1. AgCu2Pd3 (space group No. 164): EAM (force field) volume 14.5 A^3/atom
2. V2TiMo3C6 (space group No. 156): r2SCAN+SOC density of states within about 0.4 eV of the Fermi energy 0.522 states/eV per atom
3. C3BrN (space group No. 11): r2SCAN+D3(BJ) (remark: doubtful: it relaxed to a cell whose proportions differ from the given one's by over 8%; without LO-TO splitting) highest phonon wavenumber at q = 0 (without LO–TO splitting) 2308 cm⁻¹
4. ZnMgSSe (space group No. 25): DFT (r2SCAN) length of lattice vector a 3.983 Å, b-axis lattice constant 4.017 Å, cell parameter along the c axis 5.684 Å, density 3.665 g/cm^3, mean nearest-neighbour (NN) spacing 2.413 Å
5. Cd5STe4 (space group No. 82): SG4 volume 32.1 A^3/atom
6. Mo2CSi (space group Pmm2): DFT (PBEsol) volume 12.6 A^3/atom
7. HgAg2SiOTe3 (space group No. 8): DFT (r2SCAN) ΔHf -0.39 eV atom⁻¹
8. Cr2WTa (space group No. 225): SOGGA density of states within about 0.2 eV of the Fermi energy 0.575 states/eV per atom, mean Fermi velocity ⟨vF⟩ 5.260 10⁵ m/s
9. rutile MgF2 (space group No. 136), +3% shear, axes [001] and [110]: GLLB-SC calculated lowest direct band-gap energy E_dir 12.67 eV [experiment: unstrained MgF2 (P42/mnm): optical gap 11.8 eV (single crystal)]
10. thortveitite-type Sc2Ge2O7, under biaxial strain of -1.5% in the (100) plane: rigid-ion Morse (force field) E_strained − E_unstrained 4.667 meV/atom, mean in-plane stress (negative in compression) -3.988 GPa
11. AgPt4La (space group No. 216): PET-MAD-S 1.6 (machine-learned potential) ΔHf -0.79 eV atom⁻¹
12. AlGaAsSb (space group No. 25): M06-SX calculated lowest direct band-gap energy E_dir 1.039 eV
13. CdHgSSe (space group No. 186): BEEF-vdW calculated band gap 0.00 eV
14. InCuS2 (space group No. 160): PET-OMAD-S (machine-learned potential) volume 20.7 A^3/atom [experiment: InCuS2 (I-42d): volume 21.04 Å³/atom (diffraction)]
15. CaLiAl (space group P-62m): hybrid DFT (HSE06) (remark: doubtful) density of states within about 0.2 eV of the Fermi energy 0.793 states/eV per atom
16. Na2ThSb2 (space group P-3m1): DFT (r2SCAN) calculated band gap 1.20 eV